| formula | space group | case | functional | remark | result | expt. |
|---|---|---|---|---|---|---|
| TaWN(10$\bar{1}$0) surface | P31m | 4.5 Å film | optB88-vdW | - | N(E) within ~0.2 eV of E$_F$ 1.013 states/eV per atom | - |
| AuBi(110) surface | Fm$\bar{3}$m | 10.3 Å film | v2-sregTM | - | N(E) within ~0.2 eV of E$_F$ 0.613 states/eV per atom | - |
| TaSn2 | I4/mcm | (101) surface, 8.6 Å film | PBEsol | - | N(E) within ~0.2 eV of E$_F$ 0.607 states/eV per atom | - |
| InNiO3 | Pnma | (001) surface, 10.2 Å film | LDA | - | N(E) within ~0.2 eV of E$_F$ 0.405 states/eV per atom; spin polarization around the Fermi energy -14.79 %; largest on-site spin moment 0.563 Bohr magnetons | - |
| AgTeSe$_4$(110) surface | P2/c | 7.9 Å film | HISS | - | N(E) within ~0.2 eV of E$_F$ 0.285 states/eV per atom | - |
| PdHg | P213 | (110) surface, 11.0 Å film | r2SCAN+SOC | - | N(E) within ~0.2 eV of E$_F$ 0.336 states/eV per atom | - |
| Y2Hf2Ir3 | R-3m | (10-11) surface, 11.7 Å film | HSE06 | - | N(E) within ~0.2 eV of E$_F$ 0.433 states/eV per atom | - |
| Li$_2$PtAl(110) surface | F$\bar{4}$3m | 8.5 Å film | HSE06 | - | N(E) within ~0.2 eV of E$_F$ 0.304 states/eV per atom | - |
| Au$_5$Al | P$\bar{6}$2m | - | HSE06 | doubtful: the k-mesh, or the interpolation on it, may be too coarse | N(E) within ~0.2 eV of E$_F$ 0.245 states/eV per atom | - |
| HfAuAg(100) surface | P4/nmm | 6.9 Å film | r2SCAN | - | N(E) within ~0.2 eV of E$_F$ 0.622 states/eV per atom | - |
| RuNiCuAl2 | I4mm | (110) surface, 8.4 Å film | HISS | - | N(E) within ~0.2 eV of E$_F$ 0.287 states/eV per atom | - |
| CsMoTeO6 | P312 | (11-20) surface, 8.0 Å film | HSE06 | - | N(E) within ~0.2 eV of E$_F$ 0.209 states/eV per atom | - |
| Ta$_5$Mo$_2$ | I4/mmm | - | OFR2 | - | N(E) within ~0.2 eV of E$_F$ 1.028 states/eV per atom | - |
| Hf$_4$Fe(100) surface | I4/m | 11.5 Å film | PBEsol | - | N(E) within ~0.2 eV of E$_F$ 1.062 states/eV per atom; largest on-site spin moment 0.000 Bohr magnetons | - |
| CeRuSiH | P4/nmm | - | HSE06 | - | N(E) within ~0.2 eV of E$_F$ 0.239 states/eV per atom; spin polarization around the Fermi energy 18.88 %; largest on-site spin moment 0.897 Bohr magnetons | ordered moment 1.68 μB (for Ce, 1.5 K, neutron powder diffraction) |
| Sc$_6$As$_2$S(110) surface | C2/m | 7.0 Å film | PBEsol | - | N(E) within ~0.2 eV of E$_F$ 1.446 states/eV per atom | - |